Calculated properties

SiO2 [Ama2], at 8 GPa
functional: MACE-MPA-0 (machine-learned potential)
V/N: 12.8 Å³/atom
experiment: SiO2 (P3121) at ambient pressure: volume = 12.58 Å³/atom (diffraction)

rhombohedral Ir2V3Ti3 [R32]
functional: MACE-MPA-0 (machine-learned potential)
V/N: 14.3 Å³/atom

orthorhombic Al2Ru [Fddd], -1% biaxial strain parallel to (001)
functional: optB86b-vdW
V/N: 13.7 Å³/atom

tetragonal Al3Fe2Mn [P4/mmm]
functional: r2SCAN
remark: doubtful: it relaxed to a cell whose proportions differ from the given one's by over 8%
V/N: 13.1 Å³/atom

CuTi4Al5 [P4/mmm]
functional: PBEsol
V/N: 15.2 Å³/atom

orthorhombic Al4Ni2MoTi [Pmm2]
functional: EAM (force field)
remark: doubtful: it relaxed to a cell whose proportions differ from the given one's by over 8%
V/N: 15.9 Å³/atom

cubic GaPdW4S8 [F-43m]
functional: PBEsol
V/N: 17.8 Å³/atom

MnTe2 [R-3m], -2.4% biaxial strain in the (0001) plane
functional: r2SCAN+rVV10
V/N: 26.2 Å³/atom
experiment: unstrained MnTe2 (Pa-3): volume = 27.89 Å³/atom (diffraction)

hexagonal Zn4Sc3Si2 [P-62m]
functional: OFR2
V/N: 16.2 Å³/atom

α-MoB2 [P6/mmm]
functional: HISS
V/N: 8.5 Å³/atom
experiment: volume = 8.27 Å³/atom (diffraction)

SC16 gallium monoarsenide, [111] axis strained uniaxially by -3%
functional: PET-MAD-S 1.6 (machine-learned potential)
V/N: 20.8 Å³/atom
experiment: unstrained GaAs (F-43m): volume = 22.59 Å³/atom (diffraction)

rhombohedral Al3In4P4As3 [R3m], at 0.5 GPa
functional: r2SCAN
V/N: 24.3 Å³/atom

rhombohedral Pd3RuGeSi3 [R3]
functional: MACE-MPA-0 (machine-learned potential)
V/N: 14.0 Å³/atom

tetragonal USbTe [P4/nmm]
functional: PBEsol
V/N: 26.5 Å³/atom
experiment: volume = 28.15 Å³/atom (diffraction)

monoclinic C16H6F4N2O2 [P21/c], at 4 GPa
functional: r2SCAN+D3(BJ)-ATM
V/N: 8.7 Å³/atom
experiment: C16H6F4N2O2 (P21/c) at ambient pressure: volume = 10.29 Å³/atom (100 K, diffraction)

rhombohedral CuRbCs4Sb2 [R-3m], [1-100] axis strained uniaxially by -1%
functional: PET-MAD-S 1.6 (machine-learned potential)
V/N: 43.5 Å³/atom

tetragonal AgFe8 [I4/mmm], -1.2% biaxial strain parallel to (001)
functional: EAM (force field)
V/N: 12.2 Å³/atom

tetragonal CdMg3N2O [P4/mmm]
functional: rVV10
V/N: 12.2 Å³/atom

Ti4PtAl5 [P4/mmm]
functional: PBEsol
V/N: 15.5 Å³/atom

tetragonal MnNaAs [P4/nmm], at 4.5 GPa
functional: r2SCAN
remark: doubtful: it relaxed to a cell whose proportions differ from the given one's by over 8%
V/N: 19.1 Å³/atom

Zr4Ti4CuAg3 [Cm]
functional: r2SCAN
V/N: 18.7 Å³/atom

trigonal Al3In3P2As4 [P3m1]
functional: PBEsol
V/N: 24.6 Å³/atom

CsPbBr3 [P4/mbm], -1.2% biaxial strain in the (001) plane
functional: r2SCAN
V/N: 40.1 Å³/atom
experiment: unstrained CsPbBr3 (Pnma): volume = 39.66 Å³/atom (293 K, diffraction)

PbSnBeSe3 [I4mm]
functional: PBEsol
V/N: 24.1 Å³/atom